Simulation summary

DFT (PBEsol) run on rhombohedral Ta2W4Nb (R-3m) finished: bulk elastic modulus = 268 GPa
DFT (PBEsol) run on SrBi2O4 (C2/m), on the lattice of CaBi2O4 finished: static dielectric constant ε0 = 24.7
PET-OMAD-S (machine-learned potential) run on tetragonal ordered CdS0.8Se0.2 (I-4) finished: stiffness matrix element C44 = 23.28 GPa, Poisson's ratio (Hill) = 0.377, vL (polycrystal) = 3.967 km/s, polycrystalline shear wave velocity = 1.761 km/s, θD from the mean sound velocity = 201.3 K
DFT (r2SCAN) run on rhombohedral Y3InCu4O8 (R-3m) finished: average volume per atom = 15.0 Å3/atom
r²SCAN+rVV10 run on Ag3Cu (P4/mmm) finished: density of states N(E) averaged over approximately EF ± 0.2 eV = 0.269 states/eV per atom
M05 run on ceria (ceric oxide), -0.75% uniaxial strain along [001] finished: calculated E_gap = 4.44 eV [measured: unstrained CeO2 (fluorite, Fm-3m): band gap 3.23 eV (diffuse reflectance)]
hybrid DFT (HSE06) run on cubic MgZrIrGa (F-43m) finished: formation energy from the elements = -0.73 eV atom⁻¹
DFT (r2SCAN) run on rhombohedral Cs2H6GeO6 (R-3) (remark: without LO-TO splitting) finished: highest Γ-point phonon frequency = 3733 cm-1
PET-OMat-S+D3(BJ) (machine-learned potential) run on skippenite (Bi2Se2Te) finished: lowest optical phonon frequency at Γ (imaginary shown as negative) = 46.24 cm-1
hybrid DFT (HSE06) run on tetragonal TlAlS2 (I-4m2), on the lattice of KAlS2 finished: calculated Eg^dir = 3.012 eV
DFT (PBEsol) run on orthorhombic Zr2HgN (Cmcm) finished: formation energy from the elements = -1.19 eV atom⁻¹
DFT (r2SCAN) run on triclinic CsPbSe3 (P-1) finished: average volume per atom = 38.7 Å3/atom